First-principles data

K2EuGeSe5 in P21/c by RPBE (remark: it relaxed far from the starting structure) -> magnetization M 0.8 μB/atom
Ca3Fe2Si3O12 in Ia-3d, #230 by BEEF-vdW (remark: in its own antiferromagnetic order) -> magnetization M 0.0 μB/atom
D03 Fe3Ga by vdW-DF3-opt2 -> spin magnetic moment of Fe 2.41 Bohr magnetons [experiment: ordered moment 2.18 μB (for Fe, 298 K, site D)]
kagome CsTi3Bi5 by r2SCAN+rVV10 -> mean atomic volume 30 A^3/atom
PdIn in Pm-3m by revTPSS -> heat of formation -0.6 eV/atom [experiment: formation enthalpy -122.8 kJ/mol, or -0.6364 eV/atom (powder, 320 K, liquid-tin solution calorimetry)]
IrSi3 (iridium silicide) in P63mc, #186 by r2SCANh -> magnetization M 0.1 μB/atom
spinel CdFe2O4 in Fd-3m by r2SCANh -> calculated band gap Eg 2.8 eV [experiment: band gap 2.3 eV]
Na in Im-3m, #229 by DFT (LDA) -> cell length a 4.053 Å [experiment: a = 4.225 Å]
barite (BaSO4) by LAK -> mean atomic volume 15 A^3/atom [experiment: volume 14.44 Å³/atom (293 K, diffraction)]
KPb2Cl5 (potassium lead chloride) in P21/c, #14 by DFT (PBE) (remark: it relaxed far from the starting structure; without LO-TO splitting) -> highest optical phonon frequency at Γ 205 1/cm
α-quartz-type GaAsO4 in P3121, #152 by DFT (PBE) -> C33 84.1 GPa, C44 28.1 GPa, C66 16.6 GPa [experiment: C33 103.5 GPa (single crystal, Brillouin spectroscopy), C44 30.7 GPa (single crystal, Brillouin spectroscopy), C66 19.12 GPa (single crystal, Brillouin spectroscopy)]
Na2Zn3(SeO3)4 in C2/c, #15 by PBE0 -> cell length a 12.528 Å, b-axis lattice constant 6.719 Å, c-axis lattice parameter 14.722 Å, unit-cell angle β 89.99 °
rock-salt EuSe in Fm-3m, #225 by DFT (r2SCAN) -> mean atomic volume 28 A^3/atom [experiment: volume 29.66 Å³/atom (diffraction)]
δ-AlO(OH) in Pmn21, #31 by vdW-DF-cx -> compression modulus 172 GPa [experiment: bulk modulus 162.9 GPa (single crystal, Brillouin scattering)]
Sr2Bi2O5 (strontium bismuth oxide) in Pnma, #62 by r2SCAN0 -> calculated minimum direct band gap 4.29 eV
LiInS2 (lithium indium sulfide) in Pna21, #33, single point on the r2SCAN geometry by DD-RSH-CAM with spin-orbit coupling -> calculated minimum direct band gap 4.09 eV [experiment: band gap 3.56 eV (295 K, optical transmittance)]
Fe3Si in Fm-3m by vdW-DF2 -> spin magnetic moment of Fe 2.52 Bohr magnetons [experiment: ordered moment 2.3 μB (D03, for Fe, B site, approximate, neutron diffraction)]
chalcopyrite CuGaSe2 by PBE0 -> mean atomic volume 22 A^3/atom [experiment: volume 21.76 Å³/atom (293 K, diffraction)]
zinc-blende InSb in F-43m by r2SCAN+D4 -> shear modulus (isotropic average) 22.7 GPa, polycrystalline elastic modulus E 58.2 GPa, aggregate Poisson's ratio 0.284, C11 64.9 GPa, C12 35.0 GPa, C13 35.0 GPa [experiment: shear modulus 23 GPa (isotropic average), Young's modulus 61.9 GPa (zincblende, isotropic polycrystal average), Poisson's ratio 0.298 (isotropic average of measured elastic constants), C11 67 GPa (zincblende, single crystal, 298 K, adiabatic), C12 36.7 GPa (ZnS type, single crystal, adiabatic)]
SmScO3 in Pnma by revPBE+D3 -> optical permittivity ε_opt 4.81
CeCo3B2 in P6/mmm by DFT (LDA) -> magnetization M 0.0 μB/atom
Rh2Si (rhodium silicide) in Pnma, #62 by vdW-DF-cx -> cell length a 5.374 Å, b-axis lattice constant 3.934 Å, c-axis lattice parameter 7.413 Å [experiment: a = 5.41, b = 3.93, c = 7.38 Å (X-ray diffraction, on the paper's own axes)]
MnPS3 in C2/m, #12, at the r2SCAN+rVV10 geometry by CAM-B3LYP -> calculated band gap Eg 5.9 eV [experiment: band gap 3.0 eV]
chalcopyrite AgGaS2 in I-42d, #122 by DFT (PBEsol) -> cell length a 5.653 Å, c-axis lattice parameter 10.493 Å [experiment: a = 5.75 Å (chalcopyrite, 300 K)]
Cs2Ag2TiS4 (cesium silver titanium sulfide) in P42/mcm, #132 by DFT (r2SCAN) -> cell length a 6.069 Å, c-axis lattice parameter 13.835 Å [experiment: a = 6.024, c = 13.566 Å (153 K, X-ray diffraction)]
Eu3In2P4 (europium indium phosphide) in Pnnm, #58, at the r2SCAN+rVV10 geometry by HISS -> calculated band gap Eg 0.6 eV [experiment: band gap 0.45 eV (orthorhombic, 298 K)]
ZrI3 (zirconium iodide) in Pmmn, #59 by BLYP (remark: it relaxed far from the starting structure) -> cell length a 6.887 Å, b-axis lattice constant 22.413 Å, c-axis lattice parameter 12.932 Å [experiment: a = 6.679, b = 12.594, c = 7.292 Å (293 K, diffraction, on the paper's own axes)]
rock-salt RbF in Fm-3m, on the r2SCAN structure by QSGW -> calculated band gap Eg 12.1 eV [experiment: band gap 10.4 eV]
FeB-type YPt by PET-OMat (a learned potential that was trained on PBE), at its own relaxed structure and not DFT's -> mean atomic volume 22 A^3/atom
vacancy-ordered double perovskite Cs2SnI6 by vdW-DF-cx -> cell length a 11.556 Å [experiment: a = 11.534 Å (10 K, time-of-flight neutron powder diffraction)]
chalcopyrite CdSnAs2 by vdW-DF-cx -> C33 71.3 GPa, C44 31.5 GPa, C66 31.4 GPa
Na2SrGeS4 in R3c, #161 by rVV10 -> heat of formation -1.3 eV/atom